Calculated properties

r2SCAN gives TiW4Ru5 [P4/mmm] a DOS near E_F (about ±0.2 eV) of 0.814 states/eV per atom.
revPBE predicts that LiAu2 [P-3m1, no. 164] has a DOS near E_F (about ±0.2 eV) of 0.261 states/eV per atom and a mean Fermi velocity ⟨v_F⟩ of 11.75 10⁵ m/s.
revPBE predicts that rock-salt YS [Fm-3m] has a DOS near E_F (about ±0.2 eV) of 0.447 states/eV per atom and a mean Fermi velocity ⟨v_F⟩ of 8.909 10⁵ m/s.
PBE predicts that HfZrSe4 [R-3m] (+3% biaxial strain in the (0001) plane, other dimensions held) has a DOS near E_F (about ±0.2 eV) of 0.261 states/eV per atom.
PBE gives CsCl-type AgZn (+2% isotropic strain within the (001) plane) a DOS near E_F (about ±0.2 eV) of 0.251 states/eV per atom, a mean Fermi velocity ⟨v_F⟩ of 13.99 10⁵ m/s, a strain energy E_s of 2.342 meV per atom and an average in-plane stress (σ_xx + σ_yy)/2 (tensile > 0) of 1.665 GPa.
PBEsol gives Al2Nb [P6/mmm] (on the lattice of Al2Mo) a DOS near E_F (about ±0.2 eV) of 0.518 states/eV per atom and a mean Fermi velocity ⟨v_F⟩ of 4.950 10⁵ m/s.
LDA gives Ti2ZrS3Se3 [P3m1, no. 156] (uniaxially strained by +1.5% along [1-100]) (remark: doubtful) a DOS near E_F (about ±0.2 eV) of 0.235 states/eV per atom.
r2SCAN+rVV10 gives AuSn8Sb [C222, no. 21] (+1.5% isotropic strain within the (100) plane) (remark: doubtful) a DOS near E_F (about ±0.2 eV) of 0.500 states/eV per atom.
r2SCAN gives HfMoN2 [P-3m1, no. 164] (+1.6% isotropic strain within the (10-10) plane) (remark: doubtful: the k-mesh, or the interpolation on it, may be too coarse) a DOS near E_F (about ±0.2 eV) of 0.265 states/eV per atom and a mean Fermi velocity ⟨v_F⟩ of 3.432 10⁵ m/s.
RPBE gives RuFeAl2 [P4/mmm, no. 123] a DOS near E_F (about ±0.2 eV) of 0.912 states/eV per atom, a mean Fermi velocity ⟨v_F⟩ of 3.490 10⁵ m/s, a spin polarization near E_F of -53.15 % and a highest spin magnetic moment among all atomic sites of 0.955 μ_B.
LDA gives Ti5NiBSi2 [Amm2, no. 38] (-1% isotropic strain within the (001) plane) a DOS near E_F (about ±0.2 eV) of 0.950 states/eV per atom.
PBE+D3(BJ) predicts that TaMoS4 [P-6m2, no. 187] (-1% isotropic strain within the (0001) plane) has a DOS near E_F (about ±0.2 eV) of 0.385 states/eV per atom, a strain energy E_s of 3.152 meV per atom and an average in-plane stress (σ_xx + σ_yy)/2 (tensile > 0) of -2.813 GPa.
PBEsol gives Pb5C4Ge [P3m1, no. 156] (at 2 GPa) a DOS near E_F (about ±0.2 eV) of 0.229 states/eV per atom.
optB88-vdW gives Pt3SSe3Te2 [P3m1, no. 156] (remark: doubtful) a DOS near E_F (about ±0.2 eV) of 0.304 states/eV per atom.
vdW-DF gives ZrPdSe4 [P2/m, no. 10] a DOS near E_F (about ±0.2 eV) of 0.264 states/eV per atom.
WC gives Hg2AsI [R-3m, no. 166] a DOS near E_F (about ±0.2 eV) of 0.435 states/eV per atom and a mean Fermi velocity ⟨v_F⟩ of 6.011 10⁵ m/s.
PBEsol gives triiron silicide [Fm-3m, no. 225] a DOS near E_F (about ±0.2 eV) of 0.794 states/eV per atom, a mean Fermi velocity ⟨v_F⟩ of 2.412 10⁵ m/s, a spin polarization near E_F of -4.91 % and a highest spin magnetic moment among all atomic sites of 2.524 μ_B. Experimentally, it has an ordered moment of 1.2 μB (for Fe).
PBEsol gives Re3Co5 [Pmm2, no. 25] (-2.4% isotropic strain within the (010) plane) a DOS near E_F (about ±0.2 eV) of 1.040 states/eV per atom, a spin polarization near E_F of -22.98 %, a highest spin magnetic moment among all atomic sites of 1.249 μ_B and an average in-plane stress (σ_xx + σ_yy)/2 (tensile > 0) of -15.90 GPa.
r2SCAN predicts that ordered Zr0.5Hf0.5N [Pmmn, no. 59] has a DOS near E_F (about ±0.2 eV) of 0.260 states/eV per atom.
revPBE gives Heusler LuCu2In [Fm-3m] a DOS near E_F (about ±0.2 eV) of 0.329 states/eV per atom and a mean Fermi velocity ⟨v_F⟩ of 7.187 10⁵ m/s.
r2SCAN gives a two-dimensional structure of HfSnSSe3 a DOS near E_F (about ±0.2 eV) of 0.114 states/eV per atom.
WC predicts that Heusler Co2MnGa [Fm-3m] has a DOS near E_F (about ±0.2 eV) of 0.533 states/eV per atom, a mean Fermi velocity ⟨v_F⟩ of 1.952 10⁵ m/s, a spin polarization near E_F of 78.23 % and a highest spin magnetic moment among all atomic sites of 2.590 μ_B. Experimentally, Co2MnGa (Fm-3m) has an ordered moment of 3 μB (L21, for Mn).
SCAN gives TiMoRuAu [F-43m, no. 216] (at 2 GPa) a DOS near E_F (about ±0.2 eV) of 1.267 states/eV per atom and a mean Fermi velocity ⟨v_F⟩ of 2.023 10⁵ m/s.
optB88-vdW gives rutile NbO2 [P42/mnm] (at 9 GPa) a DOS near E_F (about ±0.2 eV) of 0.455 states/eV per atom.
PBEsol gives L10 TiGa [P4/mmm, no. 123] (+2.4% isotropic strain within the (001) plane) a DOS near E_F (about ±0.2 eV) of 0.746 states/eV per atom, a mean Fermi velocity ⟨v_F⟩ of 4.073 10⁵ m/s, a strain energy E_s of 10.27 meV per atom and an average in-plane stress (σ_xx + σ_yy)/2 (tensile > 0) of 4.249 GPa.
PBEsol gives Pb2HfRuO6 [Fm-3m, no. 225] (uniaxially strained by +0.75% along [110]) a DOS near E_F (about ±0.2 eV) of 0.303 states/eV per atom, a spin polarization near E_F of -77.43 %, a highest spin magnetic moment among all atomic sites of 1.358 μ_B, a strain energy E_s of 0.380 meV per atom and an applied uniaxial stress (σ > 0 for tension) of 1.407 GPa.
PBE predicts that fcc cobalt has a DOS near E_F (about ±0.2 eV) of 1.121 states/eV per atom, a mean Fermi velocity ⟨v_F⟩ of 3.804 10⁵ m/s, a spin polarization near E_F of -73.38 % and a highest spin magnetic moment among all atomic sites of 1.666 μ_B. In the lab, Co (cubic close-packed (fcc), nanocrystalline, Fm-3m) shows an ordered moment of 1.8 μB (film, 21.6 nm, for Co, 300 K, SQUID magnetometry).
vdW-DF-cx gives Mo2AuGa [P4/mmm, no. 123] a DOS near E_F (about ±0.2 eV) of 0.631 states/eV per atom and a mean Fermi velocity ⟨v_F⟩ of 4.072 10⁵ m/s.
PBEsol predicts that BaHfGe2Cl [Cc, no. 9] ([100] axis strained by +2.4%, remaining dimensions unchanged) has a DOS near E_F (about ±0.2 eV) of 0.372 states/eV per atom, a strain energy E_s of 2.423 meV per atom and an applied uniaxial stress (σ > 0 for tension) of 1.460 GPa.
PBEsol predicts that Ta2Ni [I4/mcm] (on the lattice of Zr2Ni) has a DOS near E_F (about ±0.2 eV) of 1.132 states/eV per atom, a polarization-averaged intraband plasma energy of 3.381 eV, a basal-plane Drude plasma energy ħω_p of 3.258 eV, a direction-averaged ρλ of 12.58 10⁻¹⁶ Ω m², an in-plane ρ_0 × λ (⊥ c) of 13.53 10⁻¹⁶ Ω m² and a c-axis resistivity–mean free path product of 11.03 10⁻¹⁶ Ω m².
r2SCAN gives Ti3VSi2Ge2 [Pmmm, no. 47] (+0.8% isotropic strain within the (001) plane) (remark: doubtful: the average over energy may be far from the value at the Fermi level itself, and can even change the other way) a DOS near E_F (about ±0.2 eV) of 0.585 states/eV per atom.
PBE predicts that TiMo [R-3m] has a DOS near E_F (about ±0.2 eV) of 1.303 states/eV per atom and a ΔE (vs. Cmmm phase) of 257.4 meV per atom.